DFT results

According to PBEsol+U, WO<sub>3</sub> [P4/nmm] has a cell volume per atom of 13.9 Å3/atom. As measured, it has a volume of 13.83 Å³/atom (diffraction). At the r2SCAN level, PdBa<sub>2</sub>O<sub>3</sub> [Immm] shows a cell volume per atom of 17.5 Å3/atom. Experimentally, PdBa2O3 (Immm) has a volume of 17.39 Å³/atom (diffraction). According to rVV10, CrVP<sub>2</sub>Se<sub>8</sub> [C2] has a cell volume per atom of 24.2 Å3/atom. According to PBE, Si<sub>5</sub>GeN<sub>8</sub> [Pm] has a cell volume per atom of 11.0 Å3/atom.